Simulation summary

compound  symmetry  system  functional  mean atomic volume [Å³ per atom]  lab value
copper  Fm-3m  -  vdW-DF-cx  11.5  volume = 11.58 Å³/atom (diffraction)
Cu3Au-type MnPt3  -  -  SevenNet-l3i5 (machine-learned potential)  15.2  volume = 14.80 Å³/atom (diffraction)
silver(I) dicyanamide  Pnma  under biaxial strain of +3% in the (001) plane  DFT-PBEsol  15.5  unstrained AgC2N3 (Pnma): volume = 14.53 Å³/atom (diffraction)
In2Al3P5  R3m  -  DFT-PBEsol  22.4  -
Ba3Sc2Cr2As2O5  I4/mmm  -3% biaxial strain in the (100) plane  DFT-r2SCAN  17.4  -
zinc tin trioxide  R32  -  DFT-HSE06  11.4  -
SiF4  C2/c  -  PET-MAD-S 1.6+D3(BJ) (machine-learned potential)  14.1  SiF4 (I-43m): volume = 15.83 Å³/atom (diffraction)
Bi2Se3  R-3m  at 2 GPa  DFT-PBEsol  25.6  Bi2Se3 (R-3m) at ambient pressure: volume = 28.38 Å³/atom (diffraction)
C12H14N4O2  P21/c  -  PET-OMat-S+D3(BJ) (machine-learned potential)  9.0  volume = 9.33 Å³/atom (288 K, diffraction)
In3GaP4  I-42m  -  PET-OMat-S+D3(BJ) (machine-learned potential)  24.1  -
Nb3MoAs6  Cm  -  DFT-PBEsol  18.0  -
Zr5SSe9  P3m1  under biaxial strain of -3% in the (0001) plane  PET-OMat-S+D3(BJ) (machine-learned potential)  23.0  -
C18H10F2N2O4  P-1  -  HSE06+D3(BJ)  10.1  volume = 10.92 Å³/atom (293 K, diffraction)
LaTiAl2O6  P-3m1  -  MACE-MPA-0 (machine-learned potential)  11.7  -
Nb3CrAl2C2  P3m1  -  DFT-HSE06  13.5  -
MoPd  R-3m  -  OFR2  14.9  -
OsO4  I-42m  at 1 GPa  PET-OMat-S+D3(BJ) (machine-learned potential)  15.4  OsO4 (C2) at ambient pressure: volume = 16.43 Å³/atom (diffraction)
BeCuGaSe3  Cc  -0.5% biaxial strain in the (001) plane  DFT-HSE06  20.1  -
IrCu4Ag  P3m1  uniaxial strain ε = +3% along [11-20]  DFT (LDA)  12.6  -
elemental silicon  P42/mnm  -  optPBE-vdW  23.5  Si (Fd-3m): volume = 20.02 Å³/atom (diffraction)
Sn2Ta2SSe7  P3m1  -  r2SCAN+D3(BJ)  23.8  -
Rh2RuAl4  R3m  under biaxial strain of +1% in the (0001) plane  DFT-HSE06  14.6  -
NpCuPO  P4/nmm  -  MACE-MPA-0 (machine-learned potential)  14.8  volume = 14.57 Å³/atom (100 K, diffraction)
4H-germanium carbide  -  uniaxial strain ε = -1.5% along [0001]  GFN1-xTB (tight binding)  12.3  -